Calculations on trigonal ordered Sc₀.₂₅In₀.₂₅Al₀.₅N [P3m1, No. 156] with DFT (LDA) yield a mean high-frequency relative permittivity of 5.918 and a directionally averaged long-wavelength refractive index of 2.433.

With DFT-r2SCAN, we obtain for trigonal TaW₂S₄Se₂ [P3m1, No. 156] (+1.5% (0001) biaxial strain) a calculated band gap of 0.00 eV.

With DFT (LDA), we obtain for L21 TiRu₂Si (uniaxially strained by -0.5% along [110]) a near-Fermi-level density of states (DOS, window half-width ≈ 0.2 eV) of 0.037 states/eV per atom.

With HISS+SOC, we obtain for Pb3Be2S5 [I4/mmm] a calculated smallest direct gap of 0.731 eV.

With RPA@r2SCAN, we obtain for AlB4As5 [Imm2] a heat of formation of -0.13 eV atom⁻¹.

Calculations on InGaS3 [P61] with SCAN yield a calculated smallest direct gap of 2.603 eV. Experimentally, it has a band gap of 2.73 eV (imaging spectroscopic ellipsometry).

Calculations on YGaO3 [P4mm] with r2SCAN+D3(BJ) yield a heat of formation of -2.93 eV atom⁻¹.

With PET-OMAD-S (machine-learned potential), we obtain for BeCdGe2P4 [I-4] an elastic stiffness constant C44 of 55.20 GPa, a Hill-averaged Poisson ratio of 0.271, a vL (polycrystal) of 5.749 km s⁻¹, a polycrystalline transverse sound velocity of 3.224 km s⁻¹ and a θD from the mean sound velocity of 396.3 K.

With DFT-HSE06, we obtain for tetragonal La₃FeSn [P4mm, No. 99] a calculated band gap of 0.00 eV.

With DFT-r2SCAN, we obtain for triclinic ordered In₀.₂Al₀.₈As₀.₂P₀.₂Sb₀.₆ [P1, No. 1] (P1 configuration, 80% heteroatomic pairs) a calculated band gap of 1.08 eV.

Calculations on tetragonal Sc₂OsCu [P4/mmm, No. 123] with PET-OMat-S (machine-learned potential) yield a bulk modulus B0 of 109 GPa.

With DFT-PBEsol, we obtain for hexagonal Ti₂ZrRuN₄ [P6̄m2, No. 187] (remark: without LO-TO splitting) a top zone-centre optical mode of 572 cm⁻¹.

With DFT-r2SCAN, we obtain for SrTiH4 [R-3m] (at 2 GPa) a calculated band gap of 0.00 eV.

With HSE06+D3, we obtain for BNH5F [Cmc21] a ρ of 1.250 g/cm³, a mean nearest-neighbour distance of 1.145 Å, a cell length b of 5.080 Å, a lattice parameter c of 7.361 Å and a first-shell ⟨d⟩ at the F site of 1.439 Å.

Calculations on trigonal CdZn₅Se₄Te₂ [P31m, No. 157] (+0.8% (0001) biaxial strain) with DFT-PBEsol yield a hole eff. mass (directional harmonic avg.) of 0.221 m0, a strain energy Es of 0.946 meV per atom and an average in-plane stress (tensile positive) of 0.886 GPa.

Calculations on tetragonal RuNi₅Cu₄ [P4/mmm, No. 123] with PET-OMat-S (machine-learned potential) yield an elastic stiffness constant C44 of 120.1 GPa, a Hill-averaged Poisson ratio of 0.316, a vL (polycrystal) of 5.569 km s⁻¹, a polycrystalline transverse sound velocity of 2.890 km s⁻¹ and a θD from the mean sound velocity of 427.2 K.

With DFT-PBEsol, we obtain for HgZn4S2Se3 [R3m] (-0.8% biaxial strain in the (10-10) plane) a volume per atom of 22.1 Å3/atom.

Calculations on tetragonal Au₄MnTe₄ [I4̄2m, No. 121] with DFT-PBEsol yield a heat of formation of 0.02 eV atom⁻¹.

With DFT-HSE06, we obtain for rhombohedral CaSnO₃ [R3̄, No. 148] a calculated smallest direct gap of 5.114 eV.

Calculations on tetragonal CaTaNO₂ [P4/mmm, No. 123] with DFT-PBEsol (remark: without LO-TO splitting) yield a top zone-centre optical mode of 661 cm⁻¹.

With rev-vdW-DF2, we obtain for monoclinic GaSCl [P2₁/m, No. 11] a calculated band gap of 2.45 eV.

Calculations on rhombohedral Mn₃Cu₃Se₈ [R3̄m, No. 166] (up-up-down spin configuration) with DFT-r2SCAN (remark: doubtful) yield an energy relative to the ferromagnetically initialized state of 54.76 meV per Mn atom.

Calculations on monoclinic ZrNbV₄ [Cm, No. 8] with DFT-HSE06 yield a calculated band gap of 0.00 eV.

Calculations on tetragonal VFe₂Al [P4/mmm, No. 123] with DFT-HSE06 yield a heat of formation of 0.08 eV atom⁻¹.

With evGW0@PBEsol, we obtain for orthorhombic ordered Ba₀.₂₅Sr₀.₇₅O₂ [Fmmm, No. 69] a calculated band gap of 5.20 eV.

Calculations on orthorhombic WAlO₄ [Cmmm, No. 65] with BEEF-vdW yield a heat of formation of -2.46 eV atom⁻¹.

Calculations on AlB2-type YB₂ [P6/mmm, No. 191] with DFT-r2SCAN yield a volume per atom of 12.1 Å3/atom. Experimentally, it has a volume of 11.98 Å³/atom (diffraction).

Calculations on ScBiO4 [Cmmm] (+1% biaxial strain in the (010) plane, other dimensions held) with GW (G0W0@HSE06) yield a calculated smallest direct gap of 2.167 eV and a median energy of optical excitations of 8.440 eV.

With DFT-r2SCAN, we obtain for FeCo4Ga3 [R-3m] a net spin moment of 0.77 μB per atom.

Calculations on rhombohedral ordered Zn₀.₅Hg₀.₅S₀.₂₅Te₀.₇₅ [R3m, No. 160] with SevenNet-l3i5 (machine-learned potential) yield a bulk modulus B0 of 41 GPa.

With DFT (LDA), we obtain for trigonal Cd₅ZnS₂Te₄ [P3m1, No. 156] (remark: doubtful: the gap is so narrow that the bands may be crossed or inverted) a calculated band gap of 0.03 eV.

With PET-MAD-S 1.6 (machine-learned potential), we obtain for tetragonal ordered Hf₀.₅Zr₀.₅In₃ [P4/mmm, No. 123] a Voigt–Reuss–Hill shear modulus of 38.66 GPa, a Hill-averaged Young's modulus of 99.24 GPa, an ω_max(Γ) of the simulation cell of 181.0 cm⁻¹, an energy difference ΔE with respect to the P4/nmm ordered configuration of -0.149 meV per atom, a Hill-averaged Poisson ratio of 0.283 and a vL (polycrystal) of 3.766 km s⁻¹.